DFT results

Within r2SCAN, B20 RuSi is found to have a highest phonon frequency of 480 cm-1, a highest longitudinal phonon frequency at gamma of 466 cm-1, a mean phonon frequency of 271 cm-1, a Debye temperature of the mean phonon frequency of 519 K, a widest phonon gap of 53 cm-1 and a zero point energy of 50.3 meV/atom. BaCa3F8 (Pm-3m) was studied in r2SCAN, where its highest phonon frequency equals 434 cm-1, its highest longitudinal phonon frequency at gamma equals 434 cm-1, its mean phonon frequency equals 229 cm-1, its Debye temperature of the mean phonon frequency equals 439 K, its widest phonon gap equals 0 cm-1 and its zero point energy equals 42.6 meV/atom. Within r2SCAN+rVV10, CrO3 (Ama2) is found to have a highest phonon frequency of 1106 cm-1, a highest longitudinal phonon frequency at gamma of 1106 cm-1, a mean phonon frequency of 433 cm-1, a Debye temperature of the mean phonon frequency of 831 K, a widest phonon gap of 103 cm-1 and a zero point energy of 80.6 meV/atom. Within r2SCAN, orthorhombic-I HfO2 is found to have a highest phonon frequency of 784 cm-1, a mean phonon frequency of 369 cm-1, a Debye temperature of the mean phonon frequency of 708 K, a widest phonon gap of 0 cm-1, a zero point energy of 68.6 meV/atom and an isochoric specific heat at 298 K of 0.268 J/(g K). Experiment gives HfO2 (P21/c) a Debye temperature of 484 K (polycrystal, from elastic constants, from sonic-resonance elastic moduli). post-perovskite NaZnF3 (Cmcm) was studied in r2SCAN, where its highest phonon frequency equals 508 cm-1, its highest longitudinal phonon frequency at gamma equals 508 cm-1, its mean phonon frequency equals 241 cm-1, its Debye temperature of the mean phonon frequency equals 463 K, its widest phonon gap equals 0 cm-1 and its zero point energy equals 44.8 meV/atom. Within r2SCAN, Cu2CdSiSeS3 (Cm) is found to have a highest phonon frequency of 519 cm-1, a highest longitudinal phonon frequency at gamma of 519 cm-1, a mean phonon frequency of 210 cm-1, a Debye temperature of the mean phonon frequency of 402 K, a widest phonon gap of 92 cm-1 and a zero point energy of 39.0 meV/atom. Within r2SCAN, Ba2LaTaO6 (P21/c) is found to have a highest phonon frequency of 783 cm-1, a mean phonon frequency of 260 cm-1, a Debye temperature of the mean phonon frequency of 500 K, a widest phonon gap of 115 cm-1, a zero point energy of 48.4 meV/atom and an isochoric specific heat at 298 K of 0.307 J/(g K). CuNi3O4 (Cmmm) was studied in r2SCAN+U, where its highest phonon frequency equals 559 cm-1, its highest longitudinal phonon frequency at gamma equals 558 cm-1, its mean phonon frequency equals 314 cm-1, its Debye temperature of the mean phonon frequency equals 602 K, its widest phonon gap equals 0 cm-1 and its zero point energy equals 58.3 meV/atom. CoNb2S6 (P-1) was studied in r2SCAN+rVV10 (remark: may be too low, without LO-TO splitting), where its highest phonon frequency equals 419 cm-1. Within r2SCAN, ScAg2 (I4/mmm) is found to have a highest phonon frequency of 247 cm-1, a mean phonon frequency of 136 cm-1, a Debye temperature of the mean phonon frequency of 260 K, a widest phonon gap of 31 cm-1, a zero point energy of 25.2 meV/atom and an isochoric specific heat at 298 K of 0.275 J/(g K). YbAuSb (P63mc) was studied in r2SCAN (remark: may be too low, without LO-TO splitting), where its highest phonon frequency equals 155 cm-1. Within r2SCAN+rVV10, LiBaP (P6_3/mmc) is found to have a highest phonon frequency of 398 cm-1, a highest longitudinal phonon frequency at gamma of 398 cm-1, a mean phonon frequency of 197 cm-1, a Debye temperature of the mean phonon frequency of 378 K, a widest phonon gap of 40 cm-1 and a zero point energy of 36.6 meV/atom.